1. GaInAsSb (R3m): DFT (PBE) (remark: without LO-TO splitting) highest zone-center phonon frequency 211 cm-1
2. 6H-ZnSe, +3% [11̄00] uniaxial strain: DFT (PBEsol) lattice constant a 4.058 Å, lattice constant c 19.41 Å, density 5.306 g/cm³, mean distance to the nearest neighbour 2.441 Å, shortest distance from Se to its first shell of neighbours 2.439 Å, longest distance from Se to its first shell of neighbours 2.464 Å; vs lab value: unstrained ZnSe (zincblende, F-43m): density 5.27 g/cm³
3. Sc4Al3N7 (R-3m), R-3m order with 14% unlike pairs: r2SCAN meta-GGA energy relative to the R-3m order with 29% unlike pairs 4.301 meV/atom
4. Cu₃NF₃ (#221): DFT (PBE) volume 11 Å³/atom
5. GaAlN₂ (#166), external pressure of 3 GPa: DFT (PBEsol) volume 9 Å³/atom
6. Cu9In2Sn (P-3m1): PET-OMat-S (machine-learned potential) (remark: without LO-TO splitting) highest zone-center phonon frequency 203 cm-1
7. InGaTe2 (P-6m2), +1.6% biaxial strain in the (0001) plane, other dimensions held: PBEsol+D3 energy relative to the unstrained cell 4.290 meV/atom, mean in-plane stress, positive in tension 1.200 GPa
8. CsCl-type PdAl, +1% (110) biaxial strain: MEAM (force field) lowest optical phonon at the zone centre (negative if imaginary) 239.8 cm⁻¹
9. FeGa₂Te₄ (#111), external pressure of 6 GPa: DFT (PBEsol) volume 26 Å³/atom
10. ScN (P63/mmc): DFT-LDA shear modulus (Hill average) 73.10 GPa, Young's modulus (Hill average) 193.5 GPa, Poisson's ratio (Hill average) 0.324
11. Zr₃Ta₃C₄ (#156): PET-OMat-S (machine-learned potential) volume 15 Å³/atom
12. AlBPSb (R3m): rev-vdW-DF2 formation energy 0.0 eV/atom
13. Hf2GeSiO8 (I-4): SevenNet-0 (machine-learned potential) (remark: without LO-TO splitting) highest zone-center phonon frequency 804 cm-1
14. WGe₂ (#139): r2SCAN meta-GGA density of states within about 0.2 eV of the Fermi level 0.203 states/eV per atom, mean Fermi velocity 4.673 10⁵ m/s
15. tetragonal BaO₂ (#139): DFT (PBEsol) volume 16 Å³/atom; vs lab value: volume 16.52 Å³/atom (diffraction)
16. GeSiO₄ (#65), [001], [100] shear strain component = +2.25%: PBE+D3(BJ) (remark: without LO-TO splitting) highest zone-center phonon frequency 859 cm-1